Calculated properties

According to r2SCAN+rVV10, Pb₂KBr₅ [I4/mcm] has a V/N of 30.8 A^3/atom.
According to G₀W₀@r2SCAN, MgBe(SO4)2 [P-4] has a smallest direct energy gap from single-shot GW with r²SCAN orbitals and eigenvalues of 10.06 eV and an energy difference between the lowest direct and fundamental quasiparticle gaps (G₀W₀, r²SCAN starting point) of 0.03 eV.
At the DFT-r2SCAN level, PuNb2O6 [Pmc21] shows a V/N of 13.6 A^3/atom.
At the DFT-r2SCAN level, CaRbAs [P6₃/mmc] shows a V/N of 35.4 A^3/atom.
According to r2SCAN+rVV10, KF₂ [I4/mmm] has an elastic shear modulus of 12 GPa and a tensile modulus of 31 GPa.
According to DFT-r2SCAN, CsSbTeO₆ [P312] has a volumetric mass density of 4.84 g/cc and a cohesive energy of the solid of 4.00 eV per atom.
At the DFT-PBEsol level, ScZnLi₃S₄ [Pm] shows a volumetric mass density of 2.70 g/cc.
According to DFT-HSE06, CaSrO₂ [Fd-3m] has a computed smallest direct gap of 4.83 eV.
According to DFT-r2SCAN, Li2MnP [P4/nmm] has a computed band gap Eg of 0.00 eV.
At the DFT-r2SCAN level, RuCoSr₂O₆ [I4/m] shows an E_f of -2.08 eV per atom.
At the PBEsol, at 300 K with vibrations level, SiO₂ [I-42d] shows a vibrationally corrected PBEsol equilibrium volume at 300 K of 11.26 A^3/atom. When SiO2 (P3121) is measured, the volume is 12.58 Å³/atom (diffraction).
At the DFT-r2SCAN level, MnP₄ [C2/c] shows a V/N of 14.9 A^3/atom. Experimentally, MnP4 (P-1) has a volume of 14.61 Å³/atom (diffraction).
According to r2SCAN+U, Mn₃Li₅O₈ [F222] has a V/N of 8.4 A^3/atom.
At the DFT-HSE06 level, Sr₂PCl [I4₁/amd] shows a computed band gap Eg of 1.90 eV.
At the DFT-HSE06 level, KIrSe2 [R-3m] shows a computed smallest direct gap of 2.14 eV.
At the DFT-PBE level, PaCrBa₂O₆ [P4/mbm] (compare: structure) shows an Eg (PBE) of 1.25 eV.
According to r2SCAN+rVV10, IrCoFe₂ [P4/mmm] has a V/N of 12.4 A^3/atom.
At the DFT-PBE level, Rb₃BO₃ [Cmcm] shows an E_f of -1.83 eV per atom.
At the DFT-r2SCAN level, SrZr2SnS6 [Pmc21] shows a volumetric mass density of 4.15 g/cc, a formation energy ΔEcp relative to the most competing phases of 54 meV atom⁻¹ and a cohesive energy of the solid of 5.05 eV per atom.
At the DFT-r2SCAN level, RhMg₂B₂ [Immm] shows an elastic shear modulus of 72 GPa and a tensile modulus of 186 GPa.
According to DFT-r2SCAN, Lu₂Sr₃O₂F₈ [C2/m] has a V/N of 14.5 A^3/atom.
At the DFT-PBE level, In₂Ni₆MnGe₄ [P6/mmm] shows a volumetric mass density of 8.25 g/cc, a formation energy ΔEcp relative to the most competing phases of 84 meV atom⁻¹, a cohesive energy of the solid of 4.17 eV per atom and a total density of states (TDOS) at EF of 0.60 per eV per atom.
According to G₀W₀@r2SCAN, Ba₃Tl₄O₅ [R3m] (start: r²SCAN) has a smallest direct energy gap from single-shot GW with r²SCAN orbitals and eigenvalues of 2.60 eV and an energy difference between the lowest direct and fundamental quasiparticle gaps (G₀W₀, r²SCAN starting point) of 0.00 eV.
According to DFT-PBE, VBaKS₄ [P2₁/m] has an E_f of -1.41 eV per atom.
According to r2SCAN+U, VMn₂SbO₆ [P1] has a volumetric mass density of 5.47 g/cc.
According to r2SCAN+U, Nb₂MnO₆ [R3] has a volumetric mass density of 4.91 g/cc. When Nb2MnO6 (columbite, Pbcn) is measured, the density is 5.27 g/cm³ (X-ray density).
According to r2SCAN+U, Sr2NiTaO6 [R-3] has a V/N of 12.1 A^3/atom.
According to DFT-r2SCAN, IrPtCs₂O₄ [Amm2] has a maximum on-site magnetic moment of 1.11 Bohr magnetons, a μ_0M_s of 0.00 T and a min(E_non-FM) − EFM of -44 meV per magnetic atom.
According to DFT-r2SCAN, C15 Be₂Ti has a maximum on-site magnetic moment of 0.88 Bohr magnetons, a μ_0M_s of 0.44 T, a spin polarization ratio at the Fermi energy (absolute value) of 43 % and a min(E_non-FM) − EFM of 74 meV per magnetic atom.
At the DFT-HSE06 level, MnKO₂ [Pmmn] shows a maximum on-site magnetic moment of 3.29 Bohr magnetons, a μ_0M_s of 0.00 T and a min(E_non-FM) − EFM of -55 meV per magnetic atom.
At the DFT-PBE level, rock-salt LuS [Fm-3m] shows a volumetric mass density of 8.81 g/cc, a formation energy ΔEcp relative to the most competing phases of -99 meV atom⁻¹, a cohesive energy of the solid of 5.43 eV per atom and a total density of states (TDOS) at EF of 0.43 per eV per atom.
According to DFT-r2SCAN, anatase HfO₂ [I4₁/amd] has an E_f of -3.77 eV per atom. Experiment gives HfO2 (phase not stated) a formation enthalpy of -1110 kJ/mol.